Simulation summary

According to DFT-r2SCAN, a (11-2) slab of PdHf7O16 (C2/c) has a surface energy σ of 1.48 J/m².
According to DFT-r2SCAN, Ti6NbV7S26 (P-3) (remark: the magnetic order is undecided) has an E(lowest non-FM order) − E(FM) of 0.0 meV per magnetic atom.
At the r²SCAN+rVV10 level, RbAgTe (P-1) shows an E_f of -0.71 eV atom⁻¹.
At the DFT-r2SCAN level, chalcopyrite ZnGeN2 shows a cell volume per atom of 11.3 Å3/atom. In the lab, ZnGeN2 (Pna21) shows a volume of 11.40 Å³/atom (diffraction).
At the DFT-r2SCAN level, WNiP2 (P6_3/mmc) shows a cell volume per atom of 13.4 Å3/atom.
According to r²SCAN+rVV10, MgBeTe2 (Pmc21) has a shear modulus of 21 GPa and an elastic modulus (E) of 55 GPa.
According to DFT-r2SCAN, HfNbC2 (P4/mmm) has a cell volume per atom of 11.8 Å3/atom.
At the r²SCAN+rVV10 level, VO2F (P212121) shows a bulk modulus B of 41 GPa.
At the DFT-HSE06 level, Cu2ZnSiTe4 (Pna2_1) shows a cell volume per atom of 27.0 Å3/atom.
At the r²SCAN+rVV10 level, Pb3Ir2Te3 (R-3) shows a cell volume per atom of 27.2 Å3/atom.
At the DFT-r2SCAN level, Sc2ON (P4/mmm) shows a cell volume per atom of 11.1 Å3/atom.
According to r²SCAN+rVV10, BiO (R-3m) has a cell volume per atom of 22.0 Å3/atom.